DFT results

orthorhombic PtCu5 in #65 / r2SCAN meta-GGA / lattice constant a 3.692 Å / lattice constant b 10.79 Å / lattice constant c 3.675 Å
orthorhombic SrPbTi2O6 in #25, N dopant on an O site (site 2 of 4), N doping level: 8.33% / r2SCAN meta-GGA / lattice constant a 3.939 Å / lattice constant b 7.894 Å / lattice constant c 3.981 Å / mean distance from the doped site to its 2 nearest neighbours 2.032 Å / change in volume per atom 0.455 %
monoclinic arsenic telluride in #12, O dopant on an As site (6-fold site), O doping level: 8.33% / PBE+D3(BJ) / lattice constant a 13.20 Å / lattice constant b 4.093 Å / lattice constant c 10.06 Å / mean distance from the doped site to its 6 nearest neighbours 2.881 Å / change in volume per atom -2.163 %
monoclinic ordered W0.5Mo0.5Te2 in #12 / rev-vdW-DF2 / lattice constant a 28.81 Å / lattice constant b 3.537 Å / lattice constant c 6.124 Å / density 8.608 g/cm³ / mean distance to the nearest neighbour 2.733 Å / β of the conventional cell 102.3 °
rhombohedral ordered Sc0.5In0.5ZrN2 in #160, Cd dopant on an In site, on 1 of 4 sublattice sites / r2SCAN meta-GGA / lattice constant a 3.254 Å / lattice constant c 31.82 Å / mean distance from the doped site to its 6 nearest neighbours 2.406 Å / change in volume per atom 0.418 %
monoclinic ordered GaP0.25As0.75 in #8, Si dopant on a Ga site (site 2 of 4), Si doping level: 12.5% / GGA-PBE / lattice constant a 13.34 Å / lattice constant b 4.032 Å / lattice constant c 6.987 Å / mean distance from the doped site to its 4 nearest neighbours 2.432 Å / change in volume per atom 0.722 %
ordered Bi2S0.5Se2.5, Sn dopant on a Bi site (site 2 of 4) in a sheet, on 1 of 8 sublattice sites / GGA-PBEsol / lattice constant a 4.078 Å / lattice constant b 7.060 Å / height between the outermost atoms 7.044 Å / mean distance from the doped site to its 6 nearest neighbours 2.833 Å / change in area per atom -0.634 %
monoclinic In2GaAl3Sb6 in #8, Te dopant on a Sb site (site 3 of 6), Te doping level: 8.33% / r2SCAN meta-GGA / lattice constant a 14.79 Å / lattice constant b 4.488 Å / lattice constant c 12.66 Å / mean distance from the doped site to its 4 nearest neighbours 2.867 Å / change in volume per atom 1.570 %
monoclinic TiGeSi in #15 / GGA-PBEsol / lattice constant a 4.875 Å / lattice constant b 8.358 Å / lattice constant c 4.949 Å / density 5.617 g/cm³ / mean distance to the nearest neighbour 2.563 Å / β of the conventional cell 119.4 °
orthorhombic TiNiGe in #62 / GGA-PBEsol / lattice constant a 6.176 Å / lattice constant b 3.710 Å / lattice constant c 7.074 Å / density 7.343 g/cm³ / mean distance to the nearest neighbour 2.425 Å / shortest distance between two atoms 2.342 Å; vs experiment: a = 6.244, b = 3.747, c = 7.147 Å (powder, experimental cell quoted from ICSD 53862, on the paper's own axes), density 7.11 g/cm³ (NiTiSi type, 293 K, X-ray density, X-ray diffraction)
C54 titanium disilicide / GGA-PBE / lattice constant a 4.812 Å / lattice constant b 8.277 Å / lattice constant c 8.568 Å / density 4.050 g/cm³ / mean distance to the nearest neighbour 2.544 Å / shortest distance between two atoms 2.536 Å; vs experiment: a = 4.8, b = 8.268, c = 8.552 Å (diffraction, on the paper's own axes), density 4.15 g/cm³ (orthorhombic, theoretical density)
rhombohedral PbSiCTe in #160 / rVV10 / lattice constant a 3.896 Å / lattice constant c 24.95 Å / density 5.694 g/cm³ / mean distance to the nearest neighbour 2.167 Å / mean spacing of the layers 8.316 Å
rock-salt ZnO in Fm-3m, Li substituting for Zn, 1 in 16 / GGA-PBEsol / lattice constant a 4.257 Å / mean distance from the doped site to its 6 nearest neighbours 2.168 Å / change in volume per atom -1.167 %
D019 Zr3Al / r2SCAN meta-GGA / lattice constant a 6.201 Å / lattice constant c 5.061 Å / density 5.925 g/cm³ / mean distance to the nearest neighbour 3.016 Å / shortest distance between two atoms 2.999 Å; vs experiment: Zr3Al (Pm-3m): density 5.971 g/cm³ (X-ray density)
Ga3AlAs4 in R3m / GGA-PBEsol / lattice constant a 4.005 Å / lattice constant c 39.23 Å / density 4.898 g/cm³ / mean distance to the nearest neighbour 2.451 Å / shortest distance between two atoms 2.449 Å
chromium(III) chloride, Ti dopant on a Cr site in a sheet, on 1 of 8 sublattice sites / GGA-PBE / lattice constant a 6.084 Å / height between the outermost atoms 2.754 Å / mean distance from the doped site to its 6 nearest neighbours 2.416 Å / change in area per atom 1.335 %
monoclinic YScAl2N4 in #10, Zn dopant on an Al site (site 1 of 2), on 1 of 8 sublattice sites / DFT-LDA / lattice constant a 5.271 Å / lattice constant b 3.112 Å / lattice constant c 5.395 Å / mean distance from the doped site to its 6 nearest neighbours 2.225 Å / change in volume per atom 0.847 %
monoclinic ordered In0.875Al0.125P0.25As0.75 in #6 / GGA-PBE / lattice constant a 8.603 Å / lattice constant b 4.290 Å / lattice constant c 12.13 Å / β of the conventional cell 90.00 °
rhombohedral CoPd2Ni in #160 / GGA-PBEsol / lattice constant a 2.641 Å / lattice constant c 50.56 Å / density 10.78 g/cm³ / mean distance to the nearest neighbour 2.543 Å / mean distance from Co to its 12 nearest neighbours 2.619 Å
tetragonal YNi2Si2 in #139 / GGA-PBE / lattice constant a 3.970 Å / lattice constant c 9.552 Å / density 5.789 g/cm³ / mean distance to the nearest neighbour 2.457 Å / shortest distance between two atoms 2.307 Å; vs experiment: a = 3.963, c = 9.544 Å (powder X-ray diffraction)
trigonal ordered In0.5Al0.5Se0.5Te0.5 in #156 / rev-vdW-DF2 / lattice constant a 4.057 Å / lattice constant c 17.12 Å / density 4.743 g/cm³ / mean distance to the nearest neighbour 2.663 Å / mean spacing of the layers 8.559 Å
Ag3Cu2In in P-6m2 / r2SCAN meta-GGA / lattice constant a 2.936 Å / lattice constant c 13.24 Å
monoclinic ordered KTa0.5Nb0.5O3 in #6 / GGA-PBEsol / lattice constant a 4.003 Å / lattice constant b 3.976 Å / lattice constant c 8.000 Å
hexagonal tungsten disilicide, Ga dopant on a Si site, on 1 of 18 sublattice sites / GGA-PBE / lattice constant a 4.640 Å / lattice constant c 6.620 Å / mean distance from the doped site to its 10 nearest neighbours 2.663 Å / change in volume per atom 0.724 %